crystal, symmetry, case, functional, remark, result, measured
ZrMoCS, #187, -, TPSS, -, density of electronic states g(E) within roughly 0.4 eV on either side of the Fermi level 0.498 states/eV per atom, -
Ti2Ag, #139, "(001) surface plane, 17.8 Å thick film", r2SCAN, -, density of electronic states g(E) within roughly 0.2 eV on either side of the Fermi level 1.150 states/eV per atom, -
Ca3S2Se, P-6m2, "(11-20) surface, 4.0 Å film", LDA, -, electron affinity (EA) 2.82 eV, -
Y3Ti3Al2C2, Cmm2, "Zn substituting for Al (12-fold site), 1 in 6", PBE, -, substitution energy 0.51 eV, -
Zr4AuP, #124, "(101) surface plane, 4.1 Å thick film", PBE, -, work function Φ 3.12 eV, -
SnSiO4, C2221, "(110) surface, 15.8 Å film", PBE0@PBE, -, electron affinity (EA) 5.01 eV, -
K2PdAs2, #63, -, PBE, -, unit cell dimension a 6.547 angstrom; cell length b 14.60 angstrom; cell length c 6.078 angstrom; mass density 3.824 g cm⁻³; average nearest-neighbour interatomic distance 2.847 angstrom; minimum nearest-neighbour distance 2.440 angstrom, "a = 6.536, b = 14.121, c = 6.025 Å (on the paper's own axes)"
Nb4CrN5, #139, -, SevenNet-0 (machine-learned potential), not the ground state, mean atomic volume 10.8 Å³/atom, -
CsLuS2, P63/mmc, "(11-20) surface, 9.9 Å film", PBEsol+D3, -, ionization potential 3.64 eV, -
Fe2CoNi, Cmcm, "(001) surface, 8.1 Å film", r2SCAN, -, work function Φ 4.85 eV, -
NaNbO3, #161, "(11-20) surface plane, 10.8 Å thick film", PBE, -, ionization potential 6.62 eV, -
Ga3AsN2, #36, -, MACE-MPA-0+D3(BJ) (machine-learned potential), -, mean atomic volume 14.4 Å³/atom, -